First-principles data

PBE0@PBE run on Bi2SSeTe (R3m) finished: calculated VBM–CBM gap = 0.77 eV
HSEsol run on AlGaAsSb (P3m1) finished: calculated VBM–CBM gap = 0.00 eV
TPSS run on intermetallic TiNiCu2Al8 (P422) finished: calculated VBM–CBM gap = 0.00 eV
PBE run on Ca2Si3C (R32), +2.4% uniaxial strain along [1-100], other dimensions held finished: calculated VBM–CBM gap = 0.00 eV
r2SCAN0 run on lead zirconium titanium oxide (Pb3Zr2TiO9) (Amm2), ε_biax = -4.5% in the (100) plane (remark: doubtful: the step to a band edge, which was taken from another method's bands, may not hold here) finished: calculated VBM–CBM gap = 4.87 eV
HSE06 run on tetragonal BaTiO3 (P4mm), +1.5% biaxial strain in the (001) plane, other dimensions held finished: calculated VBM–CBM gap = 3.26 eV; vs measured: BaTiO3 (P4mm): band gap 3.2 eV (undoped)
HSE06@PBE run on KO4Cl (F-43m), under an applied pressure of 4.5 GPa finished: calculated VBM–CBM gap = 7.37 eV; vs measured: KO4Cl (Pnma) at ambient pressure: band gap 6.0 eV (approximate value)
GFN1-xTB (tight binding) run on SnSi7C5Ge3 (Pm), +1.5% biaxial strain parallel to (010), zero out-of-plane strain finished: calculated VBM–CBM gap = 0.00 eV
PBE run on potassium magnesium platinum fluoride (K2MgPtF6) (I4/mmm), under an applied pressure of 5 GPa finished: calculated VBM–CBM gap = 1.83 eV
TPSS run on GeSb2SeTe3 (Imm2) finished: calculated VBM–CBM gap = 0.00 eV
PW91 run on dyscrasite (Ag3Sb) (Pmm2), ε_biax = +1% in the (100) plane finished: calculated VBM–CBM gap = 0.00 eV; vs measured: unstrained Ag3Sb (phase not stated): band gap 0 eV (metallic, no gap)
GW (G0W0@PBE) run on gallium aluminum antimonide (Ga2AlSb3) (I-4m2), ε_biax = -3% in the (001) plane finished: calculated VBM–CBM gap = 1.11 eV
r2SCAN+D4 run on 3R-GaSe finished: calculated VBM–CBM gap = 1.48 eV; vs measured: band gap 2.01 eV (295 K, photoluminescence peak)
HSE06 run on vanadium oxide (V2O5) (C2/c), keeping the Nb2O5 lattice finished: calculated VBM–CBM gap = 3.55 eV; vs measured: unstrained V2O5 (Pmmn): band gap 2.1 eV
PBEsol run on Sc2GeSi (Amm2), +0.5% biaxial strain in the (001) plane finished: calculated VBM–CBM gap = 0.00 eV
r²SCAN run on NbZrCN (R3m) finished: calculated VBM–CBM gap = 0.00 eV